Q: What does DFT-LDA give for AgBa₃N (space group P6₃/mmc, no. 194) (remark: doubtful: it includes the strain energy of another functional's geometry)?
A: The heat of formation is -0.4 eV atom⁻¹.

Q: What does TPSS give for titanium monosilicide (TiSi) (space group Cmmm, no. 65)?
A: The density of states within about 0.4 eV of the Fermi energy is 0.597 states/eV per atom.

Task: estimate the DFT-LDA result for the (110) gamma-cuprous bromide surface (4.0 Å slab).
Answer: electron affinity χ 2.8 eV

Task: estimate the r2SCAN meta-GGA result for CsTlO (space group P1̄, no. 2).
Answer: mean electronic dielectric constant ε_∞ 4.611 and mean long-wavelength refractive index 2.147

Task: estimate the DFT (PBE) result for the neutral As self-interstitial in In₃As₂Sb (space group P3m1, no. 156) (24 atoms per supercell, pure elements as reference) (remark: doubtful: it includes the strain energy of another functional's geometry).
Answer: energy of formation 2.1 eV

Q: What does HSE06@PBE give for Ga2Al3Sb5 (space group Cm)?
A: The calculated direct band gap is 1.190 eV.

Q: What does DFT (PBE) give for a Br-for-Cl substitution (next to 4 Bi, 4 Cl, 4 F and 1 Na) in NaBiF₂Cl₂ (space group P4mm, no. 99) (1 of 8 replaced)?
A: The lattice constant a is 4.045 Å, the unit cell dimension c is 6.813 Å, the average distance from the impurity site to the 13 nearest atoms is 3.192 Å and the relative change in mean atomic volume is 1.364 %.

Task: estimate the DFT (PBEsol) result for Ti₂CS MAX phase.
Answer: cell volume per atom 12 Å^3/atom
As measured, it has a volume of 12.49 Å³/atom (diffraction).

Task: estimate the DFT-LDA result for Te substituting for As (next to 3 Al and 1 Ga) in Ga2AlAs2Sb (space group P3m1) (1 in 8) (remark: doubtful: it includes the strain energy of another functional's geometry).
Answer: ΔE_sub 0.7 eV

Task: estimate the DFT (PBE) result for a neutral vacant Ba site in Ba₂CaMoO₆ (space group I4/m, no. 87) (40 atoms per supercell, pure elements as reference).
Answer: energy of formation 8.0 eV

Task: estimate the DFT (PBEsol) result for MgZnGe2O6 (space group Cm).
Answer: CBM effective mass 0.30 m_e

Q: What does DFT (PBEsol) give for TiCuAl₃ (space group P3m1, no. 156)?
A: The heat of formation is -0.1 eV atom⁻¹.

Q: What does DFT-LDA give for ordered GeSe₀.₅S₀.₅ (space group Pmc2₁, no. 26)?
A: The calculated bandgap energy is 0.8 eV.
Experimentally, GeSe0.5S0.5 (alloy, Pnma) has a band gap of 1.38 eV (polarised absorption and photoreflectance).

Task: estimate the DFT (PBE) result for the (112̄0) GdInN₂ surface (space group R3̄m, no. 166) (3.5 Å slab).
Answer: net spin moment 1.8 μB per atom

Task: estimate the r2SCAN meta-GGA result for a neutral Cu vacancy in CuFeMn2O6 (space group R3) (40-atom cell).
Answer: total spin moment m_s of the cell 5 μ_B and largest atomic spin magnetic moment 3.708 μ_B

Q: What does HSEsol give for the (110) chalcopyrite magnesium silicon arsenide surface (space group I4̄2d, no. 122) (6.3 Å slab)?
A: The electron affinity χ is 4.6 eV.

Task: estimate the DFT (PBEsol) result for InGaO3 (space group R-3).
Answer: calculated bandgap energy 1.4 eV
In experiments on InGaO3 (β-Ga2O3 type, C2/m), the band gap is 3.3 eV (approximate).

Task: estimate the DFT-LDA result for a neutral vacant Te site (next to 3 Sb) in a sheet of SnScSbTe₄ (simulation box of 28 atoms).
Answer: z_max − z_min of the atomic positions 10.57 Å, average outward relaxation of the first-neighbor shell around the defect -0.160 Å and displacement d_max of the most displaced host atom 0.173 Å

Task: estimate the WC result for a Nb-for-Zr substitution in ordered Hf₀.₇₅Zr₀.₂₅ (space group Pmm2, no. 25) (Nb doping level: 25%).
Answer: density of states within about 0.4 eV of the Fermi energy 1.020 states/eV per atom

Task: estimate the DFT (PBE) result for a neutral Hg-on-Te antisite (site 1 of 6) in CdHgZn₄Te₆ (space group P3m1, no. 156) (simulation box of 36 atoms).
Answer: average outward relaxation of the first-neighbor shell around the defect 0.089 Å and displacement d_max of the most displaced host atom 0.279 Å

Q: What does DFT (PBEsol) give for a neutral H interstitial in Cu3Au-type Ag₃In (simulation box of 32 atoms) (remark: doubtful: the k-mesh, or the interpolation on it, may be too coarse)?
A: The density of states within about 0.4 eV of the Fermi energy is 0.283 states/eV per atom.

Task: estimate the PBE+D3(BJ) result for ordered Sb₂Se₀.₅S₁.₅Te (space group Pm, no. 6).
Answer: CBM effective mass 0.23 m_e

Q: What does DFT (PBE) give for an Y-for-Ta substitution in a sheet of tantalum diselenide (TaSe₂) (Y doping level: 25%)?
A: The z_max − z_min of the atomic positions is 3.460 Å, the average distance from the impurity site to the 6 nearest atoms is 2.797 Å and the ΔA_atom/A_atom is 7.122 %.

Task: estimate the PBE+D3(BJ) result for a sheet of W2S3Se (space group Pmn21) (2 layers).
Answer: average nearest-neighbor distance 2.428 Å, z_max − z_min of the atomic positions 9.500 Å and average interlayer distance d 6.191 Å